[PET-OMAD-S (machine-learned potential)] oP10-B4Fe: G_VRH = 169.5 GPa, E_Hill = 418.2 GPa, Poisson's ratio from the Hill-averaged bulk and shear moduli = 0.234, longitudinal sound velocity vl (polycrystalline) = 10.22 km s⁻¹, polycrystalline transverse sound velocity = 6.021 km s⁻¹, Debye temperature derived from elastic moduli = 1036 K
[r2SCAN] Al2B6N5P3 [P3m1], (0001) plane strained biaxially by -4.5%: calculated E_gap = 0.0 eV
[MGGAC] MgBiAsO4 [Cm]: me* = 0.55 m₀
[r2SCAN+rVV10] manganese rhodium cobalt silicide MnRhCoSi [F-43m]: net spin moment = 1.3 μB per atom
[MACE-MPA-0+D3(BJ) (machine-learned potential)] potassium lithium tin telluride K2Li2SnTe4 [Fmm2]: V/N = 31 Å3/atom
[PET-MAD-S 1.6 (machine-learned potential)] AsCa2ClMg2Se2 [Imm2]: E_form = -1.7 eV per atom
[rigid-ion Morse (force field)] Ba2SiO4 [I4/mmm]: V/N = 14 Å3/atom [measured: Ba2SiO4 (Pnma): volume = 15.84 Å³/atom (diffraction)]
[r2SCAN] In2Sb2S3Se3 [R3m], +2% biaxial strain in the (0001) plane: calculated E_gap = 1.0 eV
[r2SCAN+rVV10] intermetallic ScTiMn4 [F-43m] (remark: doubtful): V/N = 16 Å3/atom
[PBEsol] B1 AsLa: G_VRH = 41.56 GPa, E_Hill = 104.4 GPa, stiffness matrix element C11 = 168.0 GPa, stiffness matrix element C12 = 23.00 GPa, stiffness matrix element C44 = 28.13 GPa, highest phonon frequency at q = 0 for the cell used in the calculation = 153.6 cm^-1
[r2SCAN] intermetallic Zr2TiCu [P42/mmc]: V/N = 19 Å3/atom
[r2SCAN+SOC] intermetallic TaAu [Cmme], P = 5 GPa: V/N = 17 Å3/atom